Calculated properties

[MACE-MPA-0 (machine-learned potential)] LaBiO2Te [#107]: E_form = -2.08 eV per atom
[LDA] OsTlOCl4 [#12], sheet, 1 monolayer: E_form = -1.00 eV per atom
[AM05] Ga4Ge2SeS [#82]: E_form = -0.27 eV per atom
[HSE] Sr2Pd4P3 [I-4m2] (remark: doubtful: it includes the strain energy of another functional's geometry): E_form = -1.02 eV per atom
[GGA-PBEsol] La2CoSi [#160]: E_form = -0.48 eV per atom
[rVV10] Re2SSe2Te [#2]: E_form = -0.32 eV per atom
[SCAN+rVV10] MgPd8 [#139] (remark: doubtful: it includes the strain energy of another functional's geometry): E_form = -0.24 eV per atom
[MS2] Pb4SeTeS2 [#65] (remark: doubtful: it includes the strain energy of another functional's geometry): E_form = -0.44 eV per atom
[HSE] LaAlPb2 [P-3m1]: E_form = -0.28 eV per atom
[HSE] Co4Pd2PtMn2 [#12] (remark: doubtful: it includes the strain energy of another functional's geometry): E_form = -0.24 eV per atom
[r2SCAN+D3(BJ)] Pt4S3Se5 [#8]: E_form = -0.46 eV per atom
[BEEF-vdW] MgAu2Bi [#123] (remark: doubtful: it includes the strain energy of another functional's geometry): E_form = -0.27 eV per atom
[HSE] CaGeO3 [#140]: E_form = -2.34 eV per atom; vs measured: CaGeO3 (P-1): formation enthalpy = -1280 kJ/mol (298 K, thermochemical tables)
[PET-OMat-S (machine-learned potential)] ScNiAlN [#129]: E_form = -0.97 eV per atom
[SevenNet-l3i5 (machine-learned potential)] Hf2ZrN [#65]: E_form = -0.90 eV per atom
[r²SCAN] In2Ga6AsP3Sb4 [Fmm2]: E_form = -0.29 eV per atom
[PET-OMAD-S (machine-learned potential)] ZnCN2 [#122]: E_form = -0.12 eV per atom
[r²SCAN] CoPdHf3Si4 [Cm]: E_form = -0.72 eV per atom
[GAM] Sb4O7 [P-1] (remark: doubtful: it includes the strain energy of another functional's geometry): E_form = -1.23 eV per atom
[PET-OMat-S (machine-learned potential)] Cs2PbCl2Br2 [#139]: E_form = -1.72 eV per atom
[MS2] Ta2WB6 [#166]: E_form = -0.41 eV per atom
[HSE] SrNi2ZnF8 [#65]: E_form = -2.81 eV per atom
[r²SCAN] Pt2CoNi4Al7 [#6]: E_form = -0.76 eV per atom
[HSE] MgCdTi2N4 [#7]: E_form = -1.11 eV per atom
[vdW-DF2] W2Co3Pt4 [#12] (remark: doubtful: it includes the strain energy of another functional's geometry): E_form = 0.02 eV per atom
[LAK] RbCaCl3 [#127] (remark: doubtful: it includes the strain energy of another functional's geometry): E_form = -2.64 eV per atom
[PET-OMat-S (machine-learned potential)] CoCu2Al [#12]: E_form = -0.14 eV per atom
[r²SCAN] monoclinic WO3 [#14]: E_form = -2.31 eV per atom; vs measured: formation enthalpy = -841 kJ/mol (298 K)
[PET-OMat-S (machine-learned potential)] SrMg5In2 [Immm] (remark: doubtful: it relaxed to a cell whose proportions differ from the given one's by over 8%): E_form = -0.16 eV per atom
[r²SCAN] SrPt2GaGe [#129]: E_form = -0.90 eV per atom
[HSE] V2Rh3 [#71] (remark: doubtful: it includes the strain energy of another functional's geometry): E_form = -0.46 eV per atom
[r²SCAN] LaAuCu2 [#160]: E_form = -0.37 eV per atom